DFT results

Task: estimate the GW (G0W0@r²SCAN) result for Ga8TeSe3S4 in Pm, No. 6.
Answer: theoretical widest gap near the Fermi level 2.083 eV and theoretical gap between filled and empty levels 2.083 eV

Task: estimate the DFT-HSE06 result for Bi substituting for Te (Bi_Te) in Mg2CdHgTe4 in I-4, No. 82 (1 in every 16 substituted) (remark: doubtful).
Answer: theoretical widest gap near the Fermi level 1.142 eV, net spin moment of the cell 1 μB and largest spin moment on one atom 0.288 μB

Task: estimate the DD-r²SCANH result for tetragonal STO.
Answer: theoretical widest gap near the Fermi level 3.788 eV and theoretical gap between filled and empty levels 3.788 eV
In experiments on it, the band gap is 3.2 eV (single crystal, 4.2 K, spectroscopic ellipsometry).

Q: What does GW (G0W0@r²SCAN) give for a neutral Se vacancy (site 3 of 6) in In7GaSe6S2 in P1 (32-atom cell)?
A: The theoretical widest gap near the Fermi level is 1.014 eV and the theoretical gap between filled and empty levels is 1.014 eV.

Q: What does GW (G0W0@r²SCAN) give for GeBi2Te4 in R-3m?
A: The theoretical widest gap near the Fermi level is 0.918 eV and the theoretical gap between filled and empty levels is 0.918 eV.
In the lab, it shows a band gap of 0.2 eV (0 K).

Task: estimate the DD-r²SCANH result for Be substituting for Mg (Be_Mg) in NiAs-type magnesium telluride (doped with 25% beryllium).
Answer: theoretical widest gap near the Fermi level 1.984 eV and theoretical gap between filled and empty levels 1.984 eV
Measurements on undoped MgTe (zincblende, F-43m) find a band gap of 3.4 eV (direct, low temperature).

Q: What does DFT-HSE06 give for CdHg2ZnTe4 in P-42m, No. 111?
A: The theoretical widest gap near the Fermi level is 0.862 eV and the theoretical gap between filled and empty levels is 0.862 eV.

Task: estimate the DFT-HSE06 result for Sc substituting for Lu in M-type LuTaO4 in C2/c (1 in 4).
Answer: theoretical widest gap near the Fermi level 5.540 eV and theoretical gap between filled and empty levels 5.540 eV

Task: estimate the r²SCAN+D3(BJ) result for Se substituting for I (Se_I) in a sheet of ZrS2I2 (1 in every 12 substituted) (remark: doubtful).
Answer: theoretical widest gap near the Fermi level 0.923 eV

Q: What does MS1 give for Li substituting for Na (site 2 of 2) in Na2CdSnS4 in I-4 (1 in 8)?
A: The theoretical widest gap near the Fermi level is 2.536 eV and the theoretical gap between filled and empty levels is 2.536 eV.

Q: What does DD-RSH-CAM give for Cd substituting for Al (Cd_Al) (site 5 of 6) in Al2AsSb in Pm, No. 6 (doped with 8.33% cadmium) (remark: doubtful)?
A: The theoretical widest gap near the Fermi level is 0.418 eV, the net spin moment of the cell is 0.000 μB and the largest spin moment on one atom is 0.000 μB.

Q: What does DFT-r2SCAN give for Cl substituting for S (Cl_S) in K2CuVS4 in Fddd, No. 70 (1 in every 16 substituted) (remark: doubtful)?
A: The theoretical widest gap near the Fermi level is 0.716 eV.